formula	space group	system	functional	result	expt.
SnSi7	Pmm2	-	r²SCAN	unit cell dimension a 3.937 Å; unit-cell edge length b 7.892 Å; c 5.579 Å; crystallographic density D_x 3.021 g/cm³; avg. NN distance r_NN 2.381 Å; minimum distance from Sn to its nearest neighbors 2.538 Å	-
HfSbBi	No. 129	-	r²SCAN	unit cell dimension a 4.226 Å; c 8.735 Å; crystallographic density D_x 10.84 g/cm³; avg. NN distance r_NN 2.976 Å; average nearest-neighbor distance around Sb (CN = 5) 3.087 Å	-
YMn2Si2	No. 69	-	r²SCAN	unit cell dimension a 5.486 Å; unit-cell edge length b 5.487 Å; c 10.50 Å; crystallographic density D_x 5.356 g/cm³; avg. NN distance r_NN 2.511 Å; average nearest-neighbor distance around Mn (CN = 4) 2.386 Å	YMn2Si2 (ThCr2Si2 type, I4/mmm): density = 5.18 g/cm³ (powder, 293 K, from lattice constants, neutron diffraction)
Mo2PtNi	Pmmm	-	r²SCAN	unit cell dimension a 2.671 Å; unit-cell edge length b 3.990 Å; c 5.312 Å; crystallographic density D_x 13.07 g/cm³; avg. NN distance r_NN 2.575 Å	-
Na4AuIBrCl	No. 10	under uniaxial strain of -1.6% in the [001] direction	r²SCAN	unit cell dimension a 7.320 Å; unit-cell edge length b 4.247 Å; c 7.336 Å; crystallographic density D_x 4.096 g/cm³; avg. NN distance r_NN 2.926 Å; minimum distance from Au to its nearest neighbors 3.019 Å	-
InB3As4	No. 160	10 GPa	r²SCAN	unit cell dimension a 3.240 Å; c 40.15 Å; crystallographic density D_x 6.098 g/cm³; avg. NN distance r_NN 2.085 Å	-
LuMn2Ge2	No. 69	-	GGA-PBEsol	unit cell dimension a 5.428 Å; unit-cell edge length b 5.430 Å; c 10.60 Å; crystallographic density D_x 9.147 g/cm³; avg. NN distance r_NN 2.500 Å; average nearest-neighbor distance around Mn (CN = 4) 2.378 Å	-
Cu2Ga3	P-3m1	+0.75% uniaxial strain along [0001]	r²SCAN	unit cell dimension a 4.148 Å; c 5.031 Å; crystallographic density D_x 7.449 g/cm³; avg. NN distance r_NN 2.477 Å; minimum distance from Cu to its nearest neighbors 2.470 Å; distance from copper to the furthest atom in its first coordination sphere 2.814 Å	-
Cs3RbAu2P2	No. 6	-	r²SCAN	unit cell dimension a 6.502 Å; unit-cell edge length b 6.649 Å; c 6.748 Å; crystallographic density D_x 5.683 g/cm³; avg. NN distance r_NN 3.007 Å; angle β between the conventional lattice vectors a and c 109.7 degrees	-
Cd2Sn2PSb3	No. 5	-	r²SCAN	unit cell dimension a 14.05 Å; unit-cell edge length b 6.436 Å; c 6.376 Å; crystallographic density D_x 5.512 g/cm³; avg. NN distance r_NN 2.665 Å; angle β between the conventional lattice vectors a and c 116.2 degrees	-
InGaAl2N4	No. 160	-	r²SCAN	unit cell dimension a 3.217 Å; c 31.87 Å; crystallographic density D_x 5.135 g/cm³; avg. NN distance r_NN 1.923 Å; minimum distance from Ga to its nearest neighbors 1.917 Å; distance from gallium to the furthest atom in its first coordination sphere 1.971 Å	-
LiMn3S4F2	P-3m1	+2% uniaxial strain along [11-20]	r2SCAN+rVV10	unit cell dimension a 3.392 Å; c 15.75 Å; crystallographic density D_x 3.528 g/cm³; avg. NN distance r_NN 2.299 Å; minimum distance from S to its nearest neighbors 2.341 Å; distance from sulfur to the furthest atom in its first coordination sphere 2.588 Å	-
Au2BrI	No. 113	under uniaxial strain of +1% in the [110] direction	r2SCAN+D3(BJ)	unit cell dimension a 4.260 Å; c 13.20 Å; crystallographic density D_x 8.330 g/cm³; avg. NN distance r_NN 2.517 Å; minimum distance from I to its nearest neighbors 2.610 Å; distance from iodine to the furthest atom in its first coordination sphere 2.610 Å	-
Rb2GeAs2	No. 72	-	HSE	unit cell dimension a 7.364 Å; unit-cell edge length b 13.96 Å; c 6.626 Å; crystallographic density D_x 3.836 g/cm³; avg. NN distance r_NN 2.907 Å; average nearest-neighbor distance around Rb (CN = 10) 3.726 Å	-
NaLi2BrI2	No. 139	-	r²SCAN	unit cell dimension a 4.219 Å; c 18.28 Å; crystallographic density D_x 3.783 g/cm³; avg. NN distance r_NN 2.912 Å; average nearest-neighbor distance around Na (CN = 6) 3.015 Å; average nearest-neighbor distance around Li (CN = 6) 3.005 Å	-
RbKTl2Au4Te4	C2/m	-	GGA-PBEsol	unit cell dimension a 20.84 Å; unit-cell edge length b 4.667 Å; c 8.075 Å; crystallographic density D_x 8.398 g/cm³; avg. NN distance r_NN 2.979 Å; angle β between the conventional lattice vectors a and c 112.7 degrees	-
HfSnSSe3	No. 156	4 GPa	HSE06+D3	unit cell dimension a 3.670 Å; c 11.57 Å; crystallographic density D_x 6.966 g/cm³; avg. NN distance r_NN 2.610 Å; minimum distance from Sn to its nearest neighbors 2.557 Å; distance from tin to the furthest atom in its first coordination sphere 2.645 Å	-
AgPb2Br5	No. 15	1 GPa	r²SCAN	unit cell dimension a 16.56 Å; unit-cell edge length b 7.052 Å; c 7.971 Å; crystallographic density D_x 6.617 g/cm³; avg. NN distance r_NN 2.888 Å; minimum distance from Pb to its nearest neighbors 2.953 Å	AgPb2Br5 (C2/c): a = 16.697, b = 7.053, c = 7.982 Å (crystal structure determination, on the paper's own axes)
Cd2GeSe4	I-4	-	HSE	unit cell dimension a 5.753 Å; c 11.60 Å; crystallographic density D_x 5.308 g/cm³; avg. NN distance r_NN 2.460 Å	-
B1 HfC	-	-	GGA-PBEsol	unit cell dimension a 4.605 Å; crystallographic density D_x 12.96 g/cm³; avg. NN distance r_NN 2.303 Å; average nearest-neighbor distance around Hf (CN = 6) 2.303 Å	a = 4.64 Å, density = 12.67 g/cm³ (NaCl type, X-ray density)
AuAlS2	No. 166	-	r²SCAN	unit cell dimension a 3.541 Å; c 21.43 Å; crystallographic density D_x 6.168 g/cm³; avg. NN distance r_NN 2.327 Å	-
YScAl2O6	R-3	-	r²SCAN	unit cell dimension a 5.214 Å; c 14.94 Å; crystallographic density D_x 4.020 g/cm³; avg. NN distance r_NN 1.924 Å	-
Ga5AlN6	Cmmm	+1% biaxial strain in the (001) plane	r²SCAN	unit cell dimension a 4.231 Å; unit-cell edge length b 12.71 Å; c 4.149 Å; crystallographic density D_x 6.844 g/cm³; avg. NN distance r_NN 2.073 Å; minimum distance from Al to its nearest neighbors 2.067 Å	-
MgBiSbF12	P1	+3% biaxial strain in the (001) plane	r2SCAN+D3(BJ)	unit cell dimension a 5.152 Å; unit-cell edge length b 5.568 Å; c 8.540 Å; crystallographic density D_x 4.682 g/cm³; avg. NN distance r_NN 1.941 Å; minimum distance from F to its nearest neighbors 1.854 Å	-
Fe7Ga	I4/mmm	-1.5% biaxial strain in the (110) plane	r²SCAN	unit cell dimension a 4.081 Å; c 11.34 Å; crystallographic density D_x 8.104 g/cm³; avg. NN distance r_NN 2.470 Å; minimum distance from Fe to its nearest neighbors 2.458 Å; distance from iron to the furthest atom in its first coordination sphere 2.940 Å	-
MgZn3O4	No. 65	under uniaxial strain of -1.2% in the [100] direction	r²SCAN	unit cell dimension a 5.948 Å; unit-cell edge length b 8.567 Å; c 3.018 Å; crystallographic density D_x 6.143 g/cm³; avg. NN distance r_NN 2.113 Å; minimum distance from O to its nearest neighbors 2.101 Å	-
HgScAu2Si2	No. 187	-	r²SCAN	unit cell dimension a 4.227 Å; c 7.161 Å; crystallographic density D_x 10.43 g/cm³; avg. NN distance r_NN 2.630 Å; minimum distance from Si to its nearest neighbors 2.513 Å; distance from silicon to the furthest atom in its first coordination sphere 2.762 Å	-
Pt3S2Se4	No. 156	-	r2SCAN+rVV10	unit cell dimension a 3.668 Å; c 15.68 Å; crystallographic density D_x 8.770 g/cm³; avg. NN distance r_NN 2.467 Å	-
WZ InP	-	under uniaxial strain of +1.5% in the [1-100] direction	r²SCAN	unit cell dimension a 4.210 Å; c 6.826 Å; crystallographic density D_x 4.670 g/cm³; avg. NN distance r_NN 2.559 Å; minimum distance from P to its nearest neighbors 2.559 Å; distance from phosphorus to the furthest atom in its first coordination sphere 2.569 Å	InP (P63mc): a = 4.142, c = 6.801 Å (nanostructure, X-ray diffraction); unstrained InP (zincblende, F-43m): density = 4810 kg/m³ (298 K)
Mg2Ge2PBi3	No. 5	-	r²SCAN	unit cell dimension a 13.37 Å; unit-cell edge length b 6.518 Å; c 6.270 Å; crystallographic density D_x 5.753 g/cm³; avg. NN distance r_NN 2.552 Å; angle β between the conventional lattice vectors a and c 115.8 degrees	-
Zn2CdGe3As6	No. 5	-	r²SCAN	unit cell dimension a 12.93 Å; unit-cell edge length b 5.683 Å; c 8.129 Å; crystallographic density D_x 5.372 g/cm³; avg. NN distance r_NN 2.454 Å; angle β between the conventional lattice vectors a and c 109.6 degrees	-
wurtzite MgO	P63mc	-	r²SCAN	unit cell dimension a 3.284 Å; c 5.024 Å; crystallographic density D_x 2.852 g/cm³; avg. NN distance r_NN 1.968 Å; average nearest-neighbor distance around Mg (CN = 4) 1.972 Å	MgO (Fm-3m): density = 3570 kg/m³ (323 to 373 K)